Computed values

- L10 AlTi, Ni$_{\mathrm{Al}}$ defect, 1 in 16: BEEF-vdW electronic density of states near the Fermi level (within about 0.4 eV) 0.942 states/eV per atom
- Ba$_6$CaSr$_5$ [C2/m]: r²SCAN lattice parameter along the a axis 12.07 Å, unit cell dimension b 20.84 Å, lattice constant c 6.964 Å, volumetric mass density 3.022 g/cm³, nearest-neighbor distance averaged over all atoms 4.232 Å, average distance d$_{avg}$ from Ca to the 8 nearest atoms 4.219 Å
- rock-salt LaAs [Fm-3m]: SevenNet-0 (machine-learned potential) V/N 30 Å^3/atom [expt.: volume = 28.72 Å³/atom (diffraction)]
- Ti8CuNi2Pt [I4/mmm]: AM05 electronic density of states near the Fermi level (within about 0.4 eV) 0.827 states/eV per atom
- C$_3$Mo$_2$W$_4$ [Cm], Mo$_{\mathrm{W}}^{0}$ defect (site 3 of 3), 27-atom cell: HSE06 electronic density of states near the Fermi level (within about 0.4 eV) 0.468 states/eV per atom
- 4H-SZn, Be$_{\mathrm{Zn}}$ defect (site 1 of 2), 1 in 16: HSE06 lattice parameter along the a axis 3.810 Å, lattice constant c 12.46 Å, mean dopant-site bond length (CN = 4) 2.171 Å, ΔV$_{atom}$/V$_{atom}$ -1.947 %
- α-Pt$_2$Si, Co$_{\mathrm{Pt}}$ defect, 1 in 16: MS0 (remark: doubtful: the cell's symmetry or starting geometry may have kept it from a lower structure) electronic density of states near the Fermi level (within about 0.4 eV) 0.414 states/eV per atom
- In2SSe2 [C2/m]: r²SCAN+D3(BJ) calculated minimum direct band gap 1.772 eV
- Si$_4$TiZr [Pmma], (100) face, 10.8 Å film: r²SCAN surface energy per unit area 1.6 J/m²
- As$_2$BaGe [I$\bar{4}$2d]: PBEsol bulk modulus K 43 GPa
- Pt2In3, (0001) film, about 11 Å thick, with Ga for the outermost In: OFR2 (remark: doubtful) workfunction 4.8 eV
- CuLaMg [P$\bar{6}$2m], La$_{\mathrm{Cu}}^{0}$ defect (9-fold site), 27-atom cell: r²SCAN+SOC electronic density of states near the Fermi level (within about 0.4 eV) 0.801 states/eV per atom
- Cu4In3AlO8 [P-3m1], neutral In vacancy (site 2 of 2), 48-atom cell: r²SCAN net spin magnetic moment per cell 3 μ_B, maximum spin magnetic moment on a single atom 0.240 μ_B
- BiIn$_4$Te$_3$ [I4/mmm], P$_{\mathrm{Te}}$ defect (site 1 of 2), 1 in 12: r²SCAN+SOC (remark: doubtful: it includes the strain energy of another functional's geometry) energy of substitution 0.8 eV
- MoN$_2$Zr [P31m], V$_{\mathrm{Mo}}^{0}$ defect (6-fold site), 36-atom cell, from the pure elements: PBEsol defect formation enthalpy ΔH$_f$ 4.1 eV
- CdInSbSe, film with its surfaces parallel to the (11$\bar{2}$0) planes, about 9 Å thick (on the ordered crystal's own axes), with As for the outermost Sb: r²SCAN calculated electronic band gap 1.4 eV
- alpha-Ga2O3 [R-3c], (11-20) surface, 5.0 Å film: r²SCAN calculated electronic band gap 2.2 eV [expt.: bulk Ga2O3 (α, corundum, R-3c): band gap = 5.1 eV]
- Br$_2$PtSe$_2$ [C2/m], two-dimensional (2D) nanosheet, 1 layer: r²SCAN+rVV10 formation enthalpy -0.4 eV per atom
- pyrite-type MgTe2 [Pa-3], (110) surface, 9.9 Å film: r²SCAN valence band maximum below the vacuum level 5.2 eV
- CuNi$_2$Sb [Fm$\bar{3}$m]: r²SCAN+rVV10 V/N 13 Å^3/atom
- Ag$_8$MgSn$_2$ [P$\bar{1}$]: HISS electronic density of states near the Fermi level (within about 0.4 eV) 0.232 states/eV per atom
- Mg2Ga2Al3 [C2/m], (001) surface, 13.3 Å film: PBEsol calculated electronic band gap 0.0 eV
- HfZr2C3 [I4/mmm], (001) surface, 13.9 Å film: PBEsol workfunction 4.1 eV
- LaRu$_3$Ta$_2$ [P4/mmm], (110) face, 6.6 Å film: HSEsol+SOC calculated electronic band gap 0.0 eV